compound, symmetry, case, functional, remark, magnetic moment [μB per atom], expt.
SbFeO3, R3m, -, PBE+U, -, 1.00, -
Rb3VO3F2, Fmm2, -, PBE+U, -, 0.00, -
VFe5Sn2Ge2, Cm, -, PBE, -, 0.87, -
KTiPCl, R3m, on the lattice of KTiPBr, LDA, -, 0.25, -
L10 FePd, -, under an applied pressure of 1.5 GPa, r2SCAN, -, 1.71, "FePd (disordered fcc, Fm-3m) at ambient pressure: saturation moment per atom = 1.5 μB (298 K, atomically disordered)"
Eu3PBi, P-6m2, -, r2SCAN, -, 4.20, -
MnCuCoNi5, Pmmm, -, PBE, -, 0.89, -
Co8GeSi3, Pm, -, RPBE, -, 0.19, -
tetragonal perovskite SrRuO3, I4/mcm, "under biaxial strain of +2.25% in the (001) plane, other dimensions fixed", PW91, -, 0.33, "unstrained SrRuO3 (orthorhombic perovskite, Pnma): saturation moment per atom = 0.28 μB"
Au2CoIn, P3m1, fixed Au2AgIn cell, LDA, -, 0.40, -
CrNb3S6, P6322, "+1.5% biaxial strain in the (10-10) plane, other dimensions held", PBEsol, doubtful, 0.30, "CrNb3S6 (P6322): net moment = 0.29 μB/atom (give or take 0.1, with its helix polarised by a field, at a low temperature, by magnetometry, on a single crystal)"
FeNiB2, Amm2, "uniaxial strain ∥ [010]: +2.4%, transverse dimensions constant", PBE, -, 0.29, -
Fe2Co3Ni3, P4mm, -, LDA, -, 1.44, -
MnPtBi, P42/mmc, -, revTPSS, -, 1.51, -
HfZrCrN3, P3m1, [1-100] axis strained uniaxially by -0.75%, PBEsol, -, 0.00, -
orthorhombic LuCrO3, -, under an applied pressure of 3 GPa, PBE0, not the ground state, 0.60, -
FeSbO4, Cmmm, -, r2SCAN, -, 0.00, -
MnFe7, Cmmm, +0.5% equibiaxial strain in (010), LDA (VWN), -, 1.92, -
MnFeCo3Pd3, Pmmm, -, PBE, -, 1.43, -
CuMnP, P4/nmm, [100] axis strained uniaxially by +1.2%, PBE, -, 0.00, -
HfVNb2N4, P2/m, on the lattice of HfTaNb2N4, PBE, -, 0.14, -
Fe4SeTe3, P4mm, -, PBE+D3(BJ), -, 0.98, -
Ce3Tl, Pm-3m, +1% equibiaxial strain in (001), PBEsol, -, 0.59, -
HfMoCl6, P312, under an applied pressure of 3 GPa, PBE+D3(BJ), -, 0.25, -